Formula & Symmetry & Case & Theory & Remark & Result & observed \\
\hline
one Sc atom on free-standing monolayer h-BN with a six-atom hole (one ring) whose 6 rim atoms each carry one H & - & - & HSE06+rVV10 on r2SCAN+rVV10 geometries & the same calculation in r2SCAN+rVV10 missed its lab check & depth of the deepest binding site below the free-atom energy (positive if bound) 0.52 eV; transition-state energy relative to the isolated atom, for passage through the sheet 0.17 eV; most favorable site energy, adatom on the perfect sheet as reference -0.24 eV; energy at the through-sheet saddle point with respect to an adatom on the defect-free sheet 0.46 eV & - \\
amorphous mixed oxide of indium, gallium and zinc in the atomic proportions 1:3:2 & - & O atom (bonded to 2 Ga and 1 Zn; 3.54 Å from the defect) at interstitial H (charge -1; as a hydroxyl; nearest metals Ga at 2.4 Å, Zn at 2.5 Å, Zn at 2.5 Å, Zn at 2.7 Å and Ga at 2.7 Å) & HSE06 on r2SCAN geometries & such values missed their lab check; a learned potential made the glass; metals trap two of the electrons, and in HSE06 such forms are almost never as stable as charge +1; includes a lasting rearrangement of the glass & ¹⁷O QCC (C_Q) 4.76 MHz & - \\
amorphous In-Ga-Zn oxide (In:Ga:Zn = 5:1:3) & - & O atom (bonded to 1 In and 3 Zn; 3.63 Å from the defect) at interstitial H (charge -1; as a hydroxyl; nearest metals Zn at 2.6 Å, In at 2.6 Å, Zn at 3.0 Å, In at 3.0 Å and In at 3.2 Å) & r²SCAN & not checked against measurements; a learned potential made the glass; it may ionize in a larger cell; metals trap two of the electrons, and in HSE06 such forms are almost never as stable as charge +1; includes a lasting rearrangement of the glass; without the cell's charged background, about 0.2 eV higher per unit of positive charge; with the core hole its sign may differ & initial-state O 1s core-level shift (CLS) from the mean O binding energy in the defect-free film 0.01 eV; defect-induced initial-state shift in the O 1s binding energy of the same atom 0.11 eV & - \\
amorphous In-Ga-Zn oxide (In:Ga:Zn = 1:4:1) & - & Ga atom (bonded to 4 O; 3.69 Å from the defect) at interstitial H (charge -1; as H on metal; nearest metals Zn at 1.6 Å, Ga at 1.8 Å, Ga at 2.7 Å, Ga at 3.4 Å and Ga at 3.4 Å) & r²SCAN & not checked against measurements; a learned potential made the glass; usually not the lowest form at this charge; without the cell's charged background, about 0.2 eV higher per unit of positive charge; with the core hole its sign may differ & initial-state Ga 1s core-level shift (CLS) from the mean Ga binding energy in the defect-free film 0.26 eV; defect-induced initial-state shift in the Ga 1s binding energy of the same atom 0.10 eV & - \\
tetragonal P42/nmc HfO₂ with Ba substituting 3.12% of the cation sites and charge-compensating vacancies on 1.56% of the O sites & - & in-plane cell vectors of the polar phase's (111) plane scaled by -1% biaxial strain, own orientation of lowest energy, one special quasi-random Hf₃₁BaO₆₃ cell & HSE06 on r2SCAN+rVV10 geometries & the same calculation in r2SCAN+rVV10 missed its lab check; the tetragonal cell is distorted, and is tetragonal only on average & energy relative to the polar orthorhombic Pca2_1 film 43.9 meV per formula unit & - \\
bare (100)-oriented silicon surface with asymmetric dimers in a primitive (2×2) pattern & - & intact adsorbed Ti(NMe2)4, at a coverage of 0.85/nm² & r2SCAN on r2SCAN+rVV10 geometries & partly dissociated, with a bond stretched by over 18% & change in vacuum level on adsorption (after minus before) -1.65 eV & - \\
amorphous In-Ga oxide (In:Ga = 1:1) & - & O atom (bonded to 2 In and 1 Ga; 3.59 Å from the defect) at an O vacancy (charge 0; the missing O was bonded to 2 In and 1 Ga; nearest metals Ga at 1.5 Å, In at 1.7 Å, In at 2.7 Å, Ga at 3.1 Å and Ga at 3.2 Å) & HSE06 on r2SCAN geometries & such values missed their lab check; a learned potential made the glass & ¹⁷O QCC (C_Q) 4.59 MHz & - \\
OH-terminated m-HfO₂(001) (7.6 bridging OH nm⁻²) & - & Hf atom (in C6H16HfN2; bonded to 2 N, and to 3 O of the surface) of the adsorbed product of the step O-H* + O-Hf(NEtMe)3* → (O)2Hf(NEtMe)2* + HNEtMe (earlier: Hf(NEtMe)4 binds at O-H and loses NEtMe as HNEtMe), at a coverage of 0.95/nm² & HSE06 ΔSCF on r2SCAN+rVV10 geometries & its lab check passed, but had no case like this; the product may have lower forms; less sure for a transition metal in a compound & ΔBE(Hf 4f7/2) vs. the substrate peak -0.53 eV & - \\
gas-phase dissociative electron attachment e⁻ + ZrCl2(OtBu) → ZrCl2⁻ + OtBu & - & - & PBE0-D3(BJ)//ωB97X-D3(BJ) & not checked against measurements & 0 K thermochemical threshold energy 3.98 eV & - \\
Al/Rh-terminated RhAl(110) with adsorbed RhCl(CO) & - & - & r2SCAN+rVV10//rev-vdW-DF2 & the same calculation in rev-vdW-DF2 missed its lab check & formation energy relative to Rh(s), CH₄(g), H₂O(g), HCl(g) and H₂(g) 0.22 eV & - \\
amorphous InGaZnO4 of low density (4.75 g/cm³) & - & O atom (bonded to 2 In and 1 Ga; 2.84 Å from the defect) at an O vacancy holding one H (charge -1; as H on metal; the missing O was bonded to 2 Ga and 1 Zn; nearest metals Zn at 1.7 Å, Ga at 1.7 Å, Ga at 2.9 Å, Ga at 3.5 Å and In at 3.8 Å) & r²SCAN & such values missed their lab check; a learned potential made the glass; metals trap two of the electrons, and in HSE06 such forms are almost never as stable as charge +1 & ¹⁷O QCC (C_Q) 5.52 MHz; asymmetry parameter η of the electric field gradient tensor 0.39 & - \\
gas-phase negative ion formation via e⁻ + ReO₃Cl → ReO₂Cl + O⁻ & - & - & PBE0-D3(BJ)//ωB97X-D3(BJ) & not checked against measurements & 0 K thermochemical threshold energy 4.57 eV & - \\
reactant complex of the gas-phase ligand exchange WH2Cp2 + AlCl3 → WHCp2Cl + AlHCl2 & - & in the singlet electronic state & PW6B95-D3(BJ)//ωB97X-D3(BJ) & not checked against measurements & ΔH(298 K) relative to separated reactants -161.5 kJ mol⁻¹ & - \\
Ti2AlC & P63/mmc & O trapped at a vacancy of C, O next to 6 Ti, including the vacancy's formation, O taken from H2O with release of H2, removed C referred to the pure element & r2SCAN+rVV10 on rescaled r2SCAN geometries & not checked against measurements & solution energy without ZPE correction -1.29 eV; impurity solution energy after r2SCAN zero-point correction -1.51 eV & - \\
Ta(CH3O) adsorbed on Al-terminated Al3Ta(110) & - & - & rev-vdW-DF2 & this method missed its lab check & formation energy taking Ta(s), CH₄(g), H₂O(g) and H₂(g) as the reference states 1.18 eV & - \\
amorphous SiO₂ with 4.1 OH groups/nm² & - & Ti atom (bonded to 4 I, and to 2 O of the surface) of intact adsorbed TiI4, at a coverage of 0.69/nm² & r2SCAN ΔSCF on r2SCAN+rVV10 geometries & its lab check passed, but had no case like this; one small patch, and a learned potential made the glass; the surface is metastable, as it has a lower form; its calibration, in a metal, may not carry over; less sure for a transition metal in a compound & Ti 2p3/2 core-electron binding energy (CEBE) from the adsorbate-free substrate's vacuum level on a scale anchored to one measured line 462.46 eV & - \\
Ge–H bond rupture by H2O attack on the Ge model cluster Ge(GeH₃)(OH)₂–H in liquid water & - & extra explicit H2O: 3, medium: pure water, mechanism: direct with no adduct, not the lowest path found & PBE0-D3(BJ)/SMD//B3LYP-D4 & this method missed its lab check; ωB97M-V's barriers for Ge and SiGe are far above those from measured etch rates & effective activation Gibbs energy at 25 °C (maximum rise above the lowest preceding minimum, reactants included) 139.7 kJ mol⁻¹ & - \\
(110) ZnF₂ & - & reaction Zn(Me2amd)* + F* → Zn vacancy + ZnF(Me2amd)(g) (Me2amd = N,N'-dimethylacetamidinate) at a top Zn atom (originally bonded to 5 F), surface unit cell of 1.65 nm² & rev-vdW-DF2//r2SCAN+rVV10 & not checked against measurements & etch product desorption energy 3.25 eV & - \\
PhNH2 on bare Al(111) & - & non-dissociative adsorption, θ = 0.91 nm⁻² & rev-vdW-DF2 & - & closest bonding distance of adsorbate N to surface Al 2.22 Å & - \\
centrosymmetric orthorhombic (Pbcn) HfO₂ with Bi dopants on 12.5% of the metal sites and dopant-compensating vacancies on 3.12% of the O sites & - & relaxed lattice parameters and positions (zero stress), one Hf₂₈Bi₄O₆₂ SQS, no configurational averaging & r²SCAN & not checked against measurements & short lattice constant of the pseudocubic cell 4.962 Å; intermediate pseudocubic lattice parameter 5.254 Å; longest edge of the pseudocubic cell 5.741 Å & - \\
Zr₅AlSn₃ intermetallic & P6₃/mcm, No. 193 & - & r²SCAN & - & unit-cell parameter a 8.714 Å; lattice constant c 5.894 Å & a = 8.655, c = 5.871 Å \\
(1,5-cyclooctadiene)dimethylplatinum adsorbed on hydroxylated α-Al2O3(0001), with 15.3 bridging OH per nm² & - & non-dissociative adsorption, θ = 0.73 nm⁻² & ωB97M-V//r2SCAN+rVV10 & not checked against measurements & energy of adsorption, negative when adsorption is favorable -0.98 eV & - \\
the reaction SiCl4* → SiCl3* + Cl* on Rh(111) & - & - & harmonic transition-state theory on RPBE//rev-vdW-DF2 & the saddle is mainly another motion than the bond's breaking & log10 of the reverse rate constant in s⁻¹ at 300 °C, per site at unit coverages -4.7; log10 γ at 300 °C, γ = reaction probability per gas-surface collision -14.3 & - \\
amorphous form of Ga₂O₃ & - & O atom (bonded to 3 Ga at 1.81 to 2.08 Å), no defects, quench #2 & r2SCAN with semicore states & such values missed their lab check; a learned potential made the glass & ¹⁷O QCC (C_Q) 5.06 MHz & - \\